Simulation summary

Cd5Mg2Te7 in R3m by PBEsol -> hole mass (harmonic mean over directions) 0.224 m_e
V2WMo2 in R-3m by LDA (remark: doubtful: it includes the strain energy of another functional's geometry) -> formation energy -0.11 eV/atom
niccolite (nickel arsenide), +0.75% isotropic strain within the (0001) plane by CHGNet 0.3.0 (machine-learned potential) -> volume 14.4 Å³/atom [experiment: unstrained NiAs (P63/mmc): volume 14.07 Å³/atom (diffraction)]
ScInAlN3 in P3m1, uniaxially strained by +2.4% along [0001] by r2SCAN -> lattice constant a 3.370 Å, lattice constant c 16.58 Å, density 4.659 g/cm³, mean distance to the nearest neighbour 2.020 Å, shortest distance from In to its first shell of neighbours 2.115 Å, longest distance from In to its first shell of neighbours 2.229 Å
tetragonal TiIr, uniaxially strained by -2.4% along [001] by HSE12s+SOC -> calculated band gap 0.00 eV [experiment: unstrained TiIr (phase not stated): band gap 0 eV (a metal, no gap)]
NbW2Mo8 in C2/m, +2.4% biaxial strain in the (001) plane by OFR2 -> density of states within about 0.4 eV of the Fermi level 0.577 states/eV per atom
TlSr2BiO5 in Immm by SevenNet-l3i5 (machine-learned potential) -> lowest optical phonon at the zone centre (negative if imaginary) -43.56 cm⁻¹
CsAg2Br3 in Cmcm by PBEsol -> formation energy -0.92 eV/atom